Na2CrO4 (Cmcm): theory against experiment

Density: calculated: DFT-r2SCAN 2.84 g/cm³; r2SCAN+rVV10 2.9 g/cm³; r2SCAN+U 2.84 g/cm³; DFT-PBEsol 2.806 g/cm³ | lab: 2.723 g/cm³ (orthorhombic, 298 K); 2.72 g/cm³ (orthorhombic, 298 K); 2.71 g/cm³ (orthorhombic)
Cohesive energy: calculated: DFT-r2SCAN 4.49 eV/atom; r2SCAN+rVV10 4.57 eV/atom | lab: 2950.1 kJ/mol, or 4.368 eV per atom (enthalpy of atomisation at 298.15 K)
Volume: calculated: the RPA on the volume (on PBEsol's orbitals) 13.84 Å³/atom; r2SCAN+U 13.52 Å³/atom; DFT-PBEsol 13.69 Å³/atom; r2SCAN+rVV10 13.25 Å³/atom; PET-OMAD-S (machine-learned potential) 13.76 Å³/atom; PET-MAD-S 1.6 (machine-learned potential) 13.48 Å³/atom; LDA+U 12.83 Å³/atom; DFT-r2SCAN 13.52 Å³/atom | lab: 13.84 Å³/atom (diffraction)
Formation energy: calculated: DFT-PBEsol -1.984 eV/atom; DFT-r2SCAN -2.063 eV/atom; r2SCAN+U -2 eV/atom; r2SCAN+rVV10 -2.086 eV/atom | lab: -1342.2 kJ/mol, or -1.9873 eV/atom (formation enthalpy, 298 K); -1329 kJ/mol, or -1.968 eV/atom (formation enthalpy, orthorhombic, 298 K); -317.6 kcal/mol, or -1.967 eV/atom (formation enthalpy, 298 K)